Simulation summary

Compound; Symmetry; Case; Theory; Remark; Result; experimental value
Ni₆BPb₂; P6̄2m; -; r²SCAN; -; volume 13.2 Å³ per atom; -
Ti₂ZrHfO₈; Imm2; -; PBEsol; -; electron band mass 1.23 m0; -
ordered W₀.₅Mo₀.₅O₃; P2₁/m; +1% biaxial strain in the (001) plane; rev-vdW-DF2; -; "strain energy 2.169 meV per atom; half-trace of the in-plane stress tensor (compression negative) 2.809 GPa"; -
C; -; sheet, +4.8% biaxial strain in its plane; PBEsol; -; vacuum work function 4.69 eV; -
cristobalite-like BAsO₄; -; +1% uniaxial strain along [110]; PBE; -; "strain energy 0.145 meV per atom; uniaxial stress (+ tensile, − compressive) 0.706 GPa"; -
W3MoTe8; Pm; +3% biaxial strain in the (001) plane; LDA; -; mean density of states in a window of roughly ±0.4 eV centred on EF 0.359 states/eV per atom; -
AgSbCl₄; P3m1; -; PBE+D3(BJ); -; volume 26.7 Å³ per atom; -
Al₆La; P4/nbm; -; PBE; -; mean density of states in a window of roughly ±0.4 eV centred on EF 0.301 states/eV per atom; -
ordered Hf₀.₇₅Zr₀.₂₅S₂; P3̄m1; -; rev-vdW-DF2; -; electron band mass 0.69 m0; -
Ga₂B₄N₅As; Cm; -; PET-MAD-S 1.6 (machine-learned potential); doubtful: it includes the strain energy of another functional's geometry; formation energy per atom -0.69 eV atom⁻¹; -
sulvanite-type TaCu₃Se₄; -; -; rSCAN; -; computed band gap 1.77 eV; optical gap 2.35 eV (at an unstated temperature, by optical absorption)
ordered W₀.₅Mo₀.₅Al₅; P312; at 16 GPa; PBEsol; -; mean density of states in a window of roughly ±0.4 eV centred on EF 0.174 states/eV per atom; -
Al₈Ni₄Th; I4/mmm; -; PBEsol; -; volume 14.5 Å³ per atom; -
SrPbGeO4; P212121; +0.75% biaxial strain in the (010) plane; PET-MAD-S 1.6 (machine-learned potential); -; volume 15.8 Å³ per atom; -
ordered Si₀.₅Ge₀.₂₅Sn₀.₂₅; Pmm2; -; PBE; -; volume 24.7 Å³ per atom; -
InBAl4N6; P3m1; -; PBEsol; -; mh* (harmonic average over directions) 0.748 m0; -